Calculated properties

| Crystal | Space group | System | Method | Remark | Result | observed |
|---|---|---|---|---|---|---|
| MnPdAgIn | F-43m, #216 | - | revPBE | - | electronic density of states at the Fermi level N(E<sub>F</sub>) 0.433 states/eV per atom; average Fermi velocity 7.669 10⁵ m/s; spin polarization around the Fermi energy -22.62 %; largest on-site spin moment 4.261 μ_B | - |
| AgLaI<sub>4</sub> | Pmc2<sub>1</sub>, #26 | - | SCAN | - | computed energy band gap 2.18 eV | - |
| InGaTe<sub>2</sub> | - | nanosheet | PBE+SOC | doubtful | EA 3.81 eV | - |
| SiO2 | P6222 | -0.75% uniaxial strain along [0001] | DFT (LDA) | - | V/N 13.5 Å3/atom | unstrained SiO2 (P6222): volume = 13.23 Å³/atom (diffraction) |
| CoNi<sub>3</sub> | I4/mmm, #139 | uniaxially strained by +2% along [001] | MACE-MPA-0 (machine-learned potential) | - | V/N 11.0 Å3/atom | - |
| RbLiTaNbO6 | R3m | - | DFT-PBEsol | - | V/N 12.8 Å3/atom | - |
| WMo<sub>2</sub> | P-3m1, #164 | biaxially strained by +0.5% in the (0001) plane | SCAN | - | density of states within about 0.2 eV of the Fermi energy 0.502 states/eV per atom; average Fermi velocity 8.100 10⁵ m/s; strain energy E<sub>s</sub> 1.043 meV atom⁻¹; avg. in-plane stress (+ = tension) 2.283 GPa | - |
| VNbCP | R3m | - | DFT-r2SCAN | - | density of states within about 0.2 eV of the Fermi energy 0.569 states/eV per atom; average Fermi velocity 3.493 10⁵ m/s | - |
| GeBiSb3Te7 | P3m1 | - | rev-vdW-DF2 | - | computed energy band gap 0.18 eV | - |
| HfZr3O8 | P-42m | - | DFT-PBEsol | - | V/N 11.0 Å3/atom | - |
| NbSeTe | P-3m1 | - | PBE+D3(BJ) | - | V/N 23.4 Å3/atom | - |
| SC16 GaAs | - | - | PET-MAD-S 1.6 (machine-learned potential) | - | E − E(NiAs-type) -283.6 meV atom⁻¹ | - |
| Li<sub>2</sub>HfWO<sub>6</sub> | R3, #146 | shear strain of +4.5% between the [0001] and [1-100] directions | DFT-PBE | - | strain energy E<sub>s</sub> 5.814 meV atom⁻¹; shear stress component 3.681 GPa | - |
| Fe<sub>2</sub>CoNi | P4/mmm, #123 | - | MEAM (force field) | - | stiffness matrix element C44 127.7 GPa; VRH Poisson's ratio 0.367 | - |
| MoTe<sub>2</sub> | - | nanosheet, uniaxial ΔL/L<sub>0</sub> = +0.8% along the in-plane direction orthogonal to a shortest lattice vector | DFT (LDA) | without LO-TO splitting | maximum zone-center phonon frequency (no LO-TO splitting) 295 cm^-1 | - |
| AuCu<sub>4</sub>In<sub>3</sub> | P-6m2, #187 | - | PET-OMat-S (machine-learned potential) | - | V/N 18.2 Å3/atom | - |
| In3As2Sb | Cm | Cm order with 44% unlike pairs | AM05 | doubtful: it includes the strain energy of another functional's geometry | ΔH<sub>f</sub> -0.15 eV atom⁻¹ | - |
| BaS | Fm-3m | on the lattice of PbS | DFT-PBE | - | Hill shear modulus 30.21 GPa; Young's modulus (Voigt–Reuss–Hill average) 81.98 GPa; stiffness matrix element C11 220.9 GPa; stiffness matrix element C12 32.81 GPa; stiffness matrix element C44 10.60 GPa | - |
| TiPdSi<sub>2</sub> | Pmc2<sub>1</sub>, #26 | ε<sub>biax</sub> = +2% in the (010) plane, all other strains zero | PET-MAD-S 1.6 (machine-learned potential) | - | strain energy E<sub>s</sub> 10.21 meV atom⁻¹; avg. in-plane stress (+ = tension) 5.368 GPa | - |
| HfTi<sub>3</sub>N<sub>4</sub> | Cmmm, #65 | shear strain of +2.25% between the [100] and [010] directions | PET-OMat-S (machine-learned potential) | - | strain energy E<sub>s</sub> 1.957 meV atom⁻¹; shear stress component 2.794 GPa | - |
| Mn<sub>2</sub>PAs | Pmn2<sub>1</sub>, #31 | biaxially strained by -3% in the (001) plane | DFT-PBE | doubtful: the average over energy may be far from the value at the Fermi level itself, and can even change the other way | density of states within about 0.2 eV of the Fermi energy 0.501 states/eV per atom | - |
| HfMoCN | R3m, #160 | - | DFT-PBEsol | - | ΔH<sub>f</sub> -0.89 eV atom⁻¹ | - |
| Pt4S3Se5 | P3m1 | - | DFT-r2SCAN | doubtful: it includes the strain energy of another functional's geometry | ΔH<sub>f</sub> -0.42 eV atom⁻¹ | - |
| Si<sub>2</sub>GeSn | P-4m2, #115 | uniaxially strained by -2% along [001] | HSE06@PBE | - | computed minimum direct band gap 0.670 eV | - |